First-principles data

formula  space group  case  method  volume per atom [Å^3/atom]  expt.
LiRhTe2  P-3m1  -  PET-OMat-S (machine-learned potential)  22.0  -
C54 titanium digermanide  -  uniaxial strain ∥ [001]: -1%  DFT-r2SCAN  15.8  unstrained TiGe2 (Fddd): volume 15.97 Å³/atom (diffraction)